Mg2V2O7 (C2/m) by r2SCAN meta-GGA => formation energy from the elements -2.77 eV per atom; vs observed: Mg2V2O7 (triclinic, P-1): formation enthalpy -2835.9 kJ/mol (298 K)
indium aluminum arsenide (InAl<sub>2</sub>As<sub>3</sub>) (Cc) by r2SCAN meta-GGA => formation energy from the elements -0.54 eV per atom
zirconium tantalum carbide (ZrTa<sub>2</sub>C<sub>3</sub>) (P-3m1), (01-12) facet by r2SCAN meta-GGA => surface formation energy 1.73 J/m^2
Sb<sub>8</sub>Te<sub>9</sub> (R-3m) by r2SCAN+rVV10 => atomic volume 32.5 Å3/atom; vs observed: volume 31.85 Å³/atom (293 K, diffraction)
Zn2SiSe4 (I-42m) by r2SCAN meta-GGA => atomic volume 24.0 Å3/atom
double perovskite Ba<sub>2</sub>MgWO<sub>6</sub> by G0W0@r2SCAN => calculated E<sub>g</sub>,dir − E<sub>g</sub> (G0W0, no excitonic effects) 0.06 eV
zirconium molybdenum oxide (ZrMoO<sub>4</sub>) (Cmmm) by r2SCAN meta-GGA => density ρ 5.71 g cm⁻³, formation energy with respect to competing phases 136 meV atom⁻¹, cohesive energy 6.57 eV per atom, DOS at the Fermi level 0.19 per eV per atom
platinum vanadium oxide (PtVO<sub>4</sub>) (I4<sub>1</sub>md) by G0W0@HSE06 => G0W0/HSE06 lowest spin-allowed direct bandgap 2.12 eV, spin splitting of the conduction band edge (HSE06+G0W0) 0.00 eV, G0W0 quasiparticle band gap with an HSE06 starting point 1.87 eV, VBM spin splitting (G0W0, HSE06 starting point) 0.00 eV
zirconium titanium silicide (ZrTiSi<sub>2</sub>) (Pmn2<sub>1</sub>), double counting: fixed, bands: pbesol, kelvin: 600 by PBEsol+DMFT at 600 K with a fixed double counting => proportion of states on the magnetic ions at the poorer edge of the DMFT band gap, defined as 0 if the gap is absent or set by a broad band 0.00 %
Fe6Al5Ge (P2/m) by r2SCAN meta-GGA => calculated energy gap 0.00 eV
YZnPO (R-3m) by AMSET (on r2SCAN's bands) => electron mobility μ<sub>n</sub> in the solar cell 36.8 cm² V⁻¹ s⁻¹, hole mobility in the cell 56.9 cm² V⁻¹ s⁻¹
defect chalcopyrite ZnGa<sub>2</sub>Te<sub>4</sub> by the RPA on the bulk modulus (on r2SCAN's orbitals) => random phase approximation (RPA) bulk modulus B 37.8 GPa; vs observed: ZnGa2Te4 (alloy, I-42m): bulk modulus 39.8 GPa (295 K, diamond-anvil X-ray diffraction to 12.1 GPa)
CeTe (Fm-3m) by r2SCAN meta-GGA => formation energy from the elements -1.72 eV per atom; vs observed: formation enthalpy -72 kcal/mol (298 K)
hafnium titanium carbide (HfTiC<sub>2</sub>) (R-3m) by the RPA on the volume (on r2SCAN's orbitals) => V<sub>RPA</sub> 11.29 Å3/atom
CaTeO<sub>4</sub> (Pbcn) by diffusion Monte Carlo on cohesion (with LDA's fixed nodes, against r2SCAN) => cohesive energy correction ΔE<sub>coh</sub> from diffusion quantum Monte Carlo -0.25 eV per atom
LiMgPO<sub>4</sub> (Cmcm) by r2SCAN meta-GGA => shear modulus μ 74.9 GPa, Young's modulus E 185 GPa
nickel oxide (Ni<sub>9</sub>O<sub>10</sub>) (P-1) by r2SCAN meta-GGA => shear modulus μ 94 GPa, Young's modulus E 243 GPa
TaFeSi2 (Immm) by r2SCAN meta-GGA => shear modulus μ 132 GPa, Young's modulus E 327 GPa
titanium niobium carbide (Ti<sub>2</sub>NbC) (C2/m) by r2SCAN meta-GGA => calculated energy gap 0.00 eV
Sc<sub>4</sub>CS<sub>3</sub> (I4/mmm) by r2SCAN meta-GGA => atomic volume 16.6 Å3/atom
AlSiCN (P3m1), spin-unpolarized by r2SCAN meta-GGA => atomic volume 10.6 Å3/atom
magnesium gallium selenide (Mg<sub>3</sub>Ga<sub>2</sub>Se<sub>6</sub>) (R3) by r2SCAN meta-GGA => atomic volume 26.5 Å3/atom
Fe2TiO5 (C2/c) by r2SCAN+U => density ρ 4.74 g cm⁻³, formation energy with respect to competing phases 32 meV atom⁻¹; vs observed: density 4.81 g/cm³ (monoclinic, V3O5 type, single crystal, directly measured density, not X-ray)
Sc3RhAl3Si2 (P-62m), (11-20) surface by r2SCAN meta-GGA => surface formation energy 1.57 J/m^2